crystal	symmetry	case	measured	method	remark	result
Ca4 Cl1 I1 N2	R-3m	-	-	GAM	-	θ_D^el 363.5 K
CoAuIn3	P3m1	at 6 GPa	-	r2SCAN	-	atomic volume 18.6 Å³ per atom
Cd1 Li2 Se4 Si1	I-4	-	-	PBEsol	-	bulk modulus K 36 GPa
SbSeBr	P3m1	-	SbSeBr (SbSI type, Pnma): band gap = 1.84 eV	HSE03	-	theoretical band gap E_g 1.30 eV
CaNiRuSi2	I-4m2	on the lattice of CaPdRuSi2	-	HSE06	-	electronic DOS in a window of about ±0.2 eV centered on the Fermi energy 0.274 states/eV per atom
Co2 Ni1 P6 Si3	C2	at 4 GPa	-	PBEsol	without LO-TO splitting	highest optical phonon frequency at Γ 545 cm-1
B2 Ru2 Tb1	I4/mmm	-1% [110] uniaxial strain	-	PBEsol	-	electronic DOS in a window of about ±0.2 eV centered on the Fermi energy 1.668 states/eV per atom; spin polarization near the Fermi level -63.73 %; highest spin magnetic moment among all atomic sites 5.960 μB; energy relative to the unstrained structure 1.010 meV/atom; uniaxial stress (+ tensile, − compressive) -2.150 GPa
dibismuth triselenide	C2/m	-	Bi2Se3 (R-3m): volume = 28.38 Å³/atom (diffraction)	SCAN+rVV10	-	atomic volume 28.9 Å³ per atom
F6 Pd1 Sn1	R-3	-	-	r2SCAN	without LO-TO splitting	highest optical phonon frequency at Γ 552 cm-1
Ag1 O2 Rb1	C2/c	-	-	PBEsol	-	atomic volume 21.6 Å³ per atom
GeSi5	I-4m2	-	-	PBEsol	-	atomic volume 20.4 Å³ per atom
Al3 In1 P4	I-42m	-	-	r2SCAN	-	atomic volume 21.6 Å³ per atom
Pt2Te2ClF3	P1	-	-	LDA	-	formation energy per atom -1.15 eV atom⁻¹
Al2CO	P-4m2	-	-	LDA	-	theoretical direct gap E_g,dir 1.227 eV
triiron silicide	Fm-3m	-1.6% [001] uniaxial strain	-	PBEsol	-	minimum optical phonon frequency ω_min at the Γ point (imaginary modes negative) 265.4 cm-1
Sr4 Tl1 Zn1	P4/mmm	-	-	r2SCAN+SOC	-	theoretical band gap E_g 0.00 eV
As2 Au3 K1 Na2	R-3m	-	-	HSE06	-	unit cell dimension a 5.901 Å; c 19.60 Å; ρ 6.959 g/cc; mean nearest-neighbour (NN) spacing 2.786 Å; average distance d_avg from As to the 3 nearest atoms 2.518 Å
AuIn	Pnma	-	-	PBEsol	-	ρ 12.48 g/cc; mean nearest-neighbour (NN) spacing 2.798 Å; unit cell dimension a 6.972 Å; b-axis lattice constant 3.843 Å; c 6.194 Å; mean bond length between the In site and its 8 nearest neighbours 2.970 Å
B2 Co1 Mn2	Cmmm	-	-	PET-OMat-S (machine-learned potential)	-	minimum optical phonon frequency ω_min at the Γ point (imaginary modes negative) 202.0 cm-1
Li2Ba2ZrS5	C2/m	+0.5% biaxial strain in the (001) plane	-	PET-MAD-S 1.6 (machine-learned potential)	-	energy relative to the unstrained structure 0.333 meV/atom; average in-plane stress (tensile positive) 0.471 GPa
Al2 La1 Mg1	P4/mmm	-	-	MACE-MPA-0 (machine-learned potential)	-	atomic volume 23.5 Å³ per atom
Co3SiAl2	P4/mmm	-	-	r2SCAN	-	formation energy per atom -0.54 eV atom⁻¹
CaWS4	I41/a	-	-	optB88-vdW	-	hole effective mass (harmonic mean over directions) 1.273 m_e
rubidium chloride	R3m	-	RbCl (phase not stated): density = 2.8346 g/cm³ (single crystal, 181 K)	r2SCAN	-	ρ 2.785 g/cc; mean nearest-neighbour (NN) spacing 3.297 Å; unit cell dimension a 4.556 Å; c 24.06 Å; shortest distance between rubidium and a neighbouring atom 3.288 Å
Mg5 S2 Te3	I-4m2	+3.6% shear, axes [110] and [001]	-	r2SCAN	-	minimum optical phonon frequency ω_min at the Γ point (imaginary modes negative) 44.03 cm-1; relative permittivity ε_r (electronic contribution, averaged over directions) 4.654; isotropically averaged refractive index n(λ → ∞) 2.157
B2 Hg1 N8 Si8	P-3m1	-	-	r2SCAN+D3(BJ)	-	formation energy per atom 1.17 eV atom⁻¹
As2 Si2 Ta1 Ti1	P4mm	-	-	WC	-	atomic volume 15.7 Å³ per atom
HfNb2Ti3N6	P312	-	-	PBEsol	-	electronic DOS in a window of about ±0.4 eV centered on the Fermi energy 0.528 states/eV per atom; Hill shear modulus 176.9 GPa; Young's modulus (Voigt–Reuss–Hill average) 440.5 GPa; C11 493.6 GPa; C12 136.8 GPa; C13 183.6 GPa
lithium hexafluoroarsenate(V)	Fm-3m	-	-	HSE06	-	theoretical band gap E_g 8.06 eV
Ca2ZnGa	Fm-3m	-	-	PBEsol+D3	-	atomic volume 22.9 Å³ per atom
Cd2 Mg1 S2 Te1	P3m1	-	-	r2SCAN	-	effective mass of electrons 0.17 m_e
Ge1 Ni2 Ti1	P6_3/mmc	-	-	LDA	-	atomic volume 12.5 Å³ per atom